{"formula": "orthorhombic BaPbPI", "sg": "Pmm2", "xc": "DFT (PBE)", "volume [Å3/atom]": 48.9}
{"formula": "rhombohedral TiSi3O8", "sg": "R3m", "case": "R3m-ordered, unlike-pair fraction 50%", "xc": "rigid-ion Morse (force field)", "volume [Å3/atom]": 18.5}
{"formula": "hexagonal indium nitride", "sg": "P-6m2", "xc": "DFT (PBE)", "volume [Å3/atom]": 13.5, "observed": "InN (P63mc): volume = 15.39 Å³/atom (diffraction)"}
{"formula": "cubic Hf4CN3", "sg": "Pm-3m", "case": "under 7.5 GPa", "xc": "DFT (PBEsol)", "volume [Å3/atom]": 11.3}
{"formula": "SiO2", "sg": "P6222", "case": "-1.5% uniaxial strain along [0001]", "xc": "DFT-LDA", "volume [Å3/atom]": 13.4, "observed": "unstrained SiO2 (P6222): volume = 13.23 Å³/atom (diffraction)"}
{"formula": "Pb3Ge2Si", "sg": "P3m1", "case": "at 1.5 GPa", "xc": "PET-OMat-S (machine-learned potential)", "volume [Å3/atom]": 31.6}
{"formula": "AlBP2", "sg": "P3m1", "xc": "PET-OMat-S (machine-learned potential)", "volume [Å3/atom]": 16.1}
{"formula": "GaIn5N6", "sg": "P3m1", "case": "-2.4% uniaxial strain along [0001]", "xc": "GFN1-xTB (tight binding)", "volume [Å3/atom]": 16.4}
{"formula": "trigonal TiPtP2F2", "sg": "P3m1", "case": "under 1.5 GPa", "xc": "rev-vdW-DF2", "volume [Å3/atom]": 16.1}
{"formula": "θ-Al2Cu", "xc": "DFT (PBEsol)", "volume [Å3/atom]": 14.5, "observed": "volume = 14.96 Å³/atom (diffraction)"}
{"formula": "monoclinic IrCo5", "sg": "C2/m", "case": "uniaxially strained by +0.5% along [100]", "xc": "DFT (PBEsol)", "volume [Å3/atom]": 11.1}
{"formula": "monoclinic Ge11Sn", "sg": "Cm", "xc": "DFT (PBE)", "volume [Å3/atom]": 25.0}